Calculated properties

crystal, space group, system, experimental value, method, remark, result
Hg6SSe2Te3, "P3m1, No. 156", -, -, Stillinger-Weber (force field), without LO-TO splitting, highest optical phonon frequency at Γ 321 cm⁻¹
Ti2CaBaO6, "Fm-3m, No. 225", lattice parameters set to BaSrTi2O6 values, -, PBEsol, -, electron band mass 0.56 m0
anatase TiO2, I41/amd, -, smallest direct gap 3.5 eV (anatase), r2SCANh, -, calculated min. direct gap 3.729 eV
2H-SnS2, P-3m1, -2% uniaxial strain along [11-20], -, PBE+rVV10L, -, mean atomic volume 23.4 Å³/atom
epsilon-silver vanadium oxide, -, uniaxial [001] strain of +3%, "Ag2V4O11 (C2/m): band gap 2.1 eV (nanostructure, UV-vis absorption)", PBE, -, calculated bandgap 0.76 eV
cadmium diiodide, -, atomically thin sheet, -, PET-OMat-S+D3(BJ) (machine-learned potential), -, mean in-plane stiffness (2D Young's modulus) 23.51 N/m
PbSi5N8, "R-3m, No. 166", "+4.5% biaxial strain parallel to (0001), zero out-of-plane strain", -, PET-OMat-S (machine-learned potential), -, energy relative to the unstrained structure 68.58 meV per atom; average in-plane stress (σxx + σyy)/2 (tensile > 0) 23.01 GPa
Mo3WS8, "P-6m2, No. 187", -, -, rev-vdW-DF2, -, enthalpy of formation -1.02 eV per atom
Sn5In, "F222, No. 22", "+2% biaxial strain parallel to (001), zero out-of-plane strain", -, PET-OMat-S (machine-learned potential), -, energy relative to the unstrained structure 6.617 meV per atom; average in-plane stress (σxx + σyy)/2 (tensile > 0) 1.825 GPa
tetragonal RuNb, -, uniaxial [110] strain of -0.5%, -, PBEsol, without LO-TO splitting, highest optical phonon frequency at Γ 162 cm⁻¹
WAs, "P63mc, No. 186", -, -, LDA, -, D(E) averaged from about 0.2 eV below to about 0.2 eV above EF 0.969 states/eV per atom; mean magnitude of the group velocity on the Fermi surface 3.442 10⁵ m/s
Al3PAs2, "P3m1, No. 156", lattice parameters set to Ga3PAs2 values, -, PET-OMAD-S (machine-learned potential), -, C44 32.80 GPa; Poisson's ratio (Hill) 0.288; polycrystalline P-wave velocity 6.161 km/s; transverse acoustic velocity vT in polycrystalline form 3.361 km/s; Debye temperature (elastic) 399.5 K